Computed values

When hexagonal Ni2Sn (P63/mmc, hexagonal) is calculated with DFT-PBEsol, the volume is 13.5 Å³/atom.
When trigonal CuAl5 (P-3m1, trigonal) (uniaxially strained by -3% along [0001]) is calculated with optB86b-vdW, the volume is 15.5 Å³/atom.
When spinel Co2AlO4 is calculated with PET-OMat-S (machine-learned potential), the volume is 10.0 Å³/atom.
When trigonal Cd2HgS2Se (P3m1, trigonal) is calculated with Stillinger-Weber (force field), the volume is 25.8 Å³/atom.
We ran DFT-PBEsol on zinc blende GaAs (F-43m, cubic) and found that its volume is 23.2 Å³/atom. Experiment gives it a volume of 22.59 Å³/atom (diffraction).
When wurtzite ZnTe (P63mc, hexagonal) is calculated with PBE+D3(BJ), the volume is 28.5 Å³/atom. As measured, it has a volume of 27.59 Å³/atom (diffraction).
We ran SevenNet-l3i5 (machine-learned potential) on trigonal La2ScIn9 (P-3m1, trigonal) (+3% biaxial strain parallel to (0001)) and found that its volume is 27.0 Å³/atom.
We ran PBE+U on EuNi4Ge2 (P42/mnm) and found that its volume is 14.8 Å³/atom.